BiInSb2S6 (Cm) (at 2 GPa) was studied in HSE06+D3(BJ), where its calculated VBM–CBM gap equals 1.2 eV. NaPbIrH6 (P3m1) was studied in r²SCAN, where its static relative permittivity equals 26. BaPdSnSi2 (I4mm) (on the lattice of BaPdGeSi2) was studied in rev-vdW-DF2, where its mean density of states in a window of roughly ±0.2 eV centred on E_F equals 0.333 states/eV per atom. ScNbO4 (Pnc2) was studied in GGA-PBEsol, where its θ_D^el equals 544.5 K. Within LDA, InAl4As4Sb (R3m) is found to have a calculated VBM–CBM gap of 0.6 eV. Within PET-OMat-S (machine-learned potential), LiMgSb (P6_3mc) is found to have a G_H of 16.40 GPa, an aggregate Young's modulus Y (VRH) of 41.61 GPa, a C11 of 65.54 GPa, a C12 of 28.31 GPa, a C13 of 13.68 GPa and a C33 of 40.30 GPa. PtPd2Li (P4/mmm) was studied in r2SCAN-L, where its average volume per atom equals 15 Å³ per atom. Zr2CoSi2 (C2/m) was studied in AM05, where its mean density of states in a window of roughly ±0.2 eV centred on E_F equals 0.718 states/eV per atom. MnTe2 (P-3m1) was studied in BEEF-vdW, where its C12 equals 17.26 GPa, its C13 equals 19.05 GPa, its C33 equals 28.51 GPa, its C44 equals 8.34 GPa, its maximum site-projected spin moment equals 3.391 Bohr magnetons and its VRH Poisson's ratio equals 0.312. Experiment gives MnTe2 (cubic, Pa-3) an ordered moment of 5 μB (for Mn, 4.2 K). Within PET-OMAD-S (machine-learned potential), L21 HfNi2Ga (remark: without LO-TO splitting) is found to have a highest phonon wavenumber at q = 0 (without LO–TO splitting) of 193 1/cm. Within GGA-PBEsol, NbRhSi (F-43m) is found to have an average volume per atom of 17 Å³ per atom. Measurements on NbRhSi (Pnma) find a volume of 14.48 Å³/atom (diffraction). La2TiNbGe2 (P-4m2) (+1% biaxial strain in the (001) plane) was studied in MACE-MPA-0 (machine-learned potential), where its average volume per atom equals 23 Å³ per atom. Within optB86b-vdW, CsIrS2 (P-3m1) is found to have a formation energy of -0.8 eV atom⁻¹. Li2CaO2 (P-3m1) was studied in GGA-PBEsol (remark: without LO-TO splitting), where its highest phonon wavenumber at q = 0 (without LO–TO splitting) equals 551 1/cm. Within LDA, Cu3TaS3Te (R3m) (+3.38% shear strain between [0001] and [1-100]) is found to have a calculated direct gap E_g,dir of 1.930 eV. Within r²SCAN, Cd2SeTe (Pmmn) is found to have a ρ_calc of 7.007 g/cm3, a mean nearest-neighbour (NN) spacing of 2.865 Å, an a of 4.132 Å, a unit cell dimension b of 5.909 Å, a unit-cell edge length c of 8.374 Å and a mean distance between the cadmium site and the 6 closest atoms of 2.948 Å. Within GAM, CuAlS2 (P6_3/mmc) (+1.2% uniaxial strain along [11-20]) (remark: without LO-TO splitting) is found to have a highest phonon wavenumber at q = 0 (without LO–TO splitting) of 460 1/cm. When unstrained CuAlS2 (I-42d) is measured, the highest zone-centre phonon is 446 cm⁻¹ (single crystal, 300 K, Raman scattering). CuIn (C2/m) was studied in GGA-PBEsol, where its formation energy equals 0.1 eV atom⁻¹. Within HSE06, MgZnCd2Te4 (Cm) is found to have a ρ_calc of 5.146 g/cm3, a mean nearest-neighbour (NN) spacing of 2.742 Å, an a of 15.10 Å, a unit cell dimension b of 4.541 Å, a unit-cell edge length c of 7.883 Å and an interaxial angle β in the conventional cell of 99.90 deg. Within HSE06, SrSnAs (Cmcm) is found to have a calculated VBM–CBM gap of 0.0 eV. Within GGA-PBEsol, Au5Al3 (Cmmm) is found to have a formation energy of -0.3 eV atom⁻¹. La4Pt4Sb3As (Imm2) was studied in MACE-MPA-0 (machine-learned potential), where its average volume per atom equals 25 Å³ per atom. Sr2ZnO3 (Pnma) was studied in r²SCAN, where its static relative permittivity equals 13. Within PET-MAD-S 1.6 (machine-learned potential), LaGaSi2 (P-3m1) is found to have a softest optical mode frequency at q = 0 (negative if unstable) of 29.25 1/cm. Within HSE06, Sr2PtO4 (Cmmm) is found to have a calculated direct gap E_g,dir of 2.830 eV and a directionally averaged hole effective mass (harmonic mean) of 1.420 m0. Ba2CdB2O6 (C2/m) was studied in HSE06, where its calculated direct gap E_g,dir equals 5.047 eV. Within GGA-PBEsol, InGaAlP3 (P3m1) (+1% biaxial strain in the (0001) plane) is found to have an E(ε) − E(0) of 2.152 meV per atom and an average in-plane stress (σ_xx + σ_yy)/2 (tensile > 0) of 1.611 GPa. Within PET-OMat-S (machine-learned potential), Ti2NbW3N6 (R3) is found to have a C44 of 237.9 GPa, a VRH Poisson's ratio of 0.241, a longitudinal sound velocity v_l (polycrystalline) of 7.307 km s⁻¹, a transverse wave speed c_T in a polycrystalline solid of 4.271 km s⁻¹ and a θ_D^el of 650.3 K. Within MACE-MPA-0 (machine-learned potential), LaPdMnGe2 (F222) is found to have an average volume per atom of 20 Å³ per atom. In2SnTe (I-42d) was studied in GGA-PBEsol, where its G_H equals 15.47 GPa, its aggregate Young's modulus Y (VRH) equals 40.55 GPa, its C11 equals 48.31 GPa, its C12 equals 29.86 GPa, its C13 equals 28.65 GPa and its C33 equals 50.28 GPa. Within r2SCAN+SOC, CaMo2O5 (P2_1/m) (+1.5% biaxial strain in the (100) plane) is found to have a mean density of states in a window of roughly ±0.4 eV centred on E_F of 0.418 states/eV per atom. Within HISS+SOC, La2Rh3Pt (R-3m) is found to have a calculated VBM–CBM gap of 0.0 eV.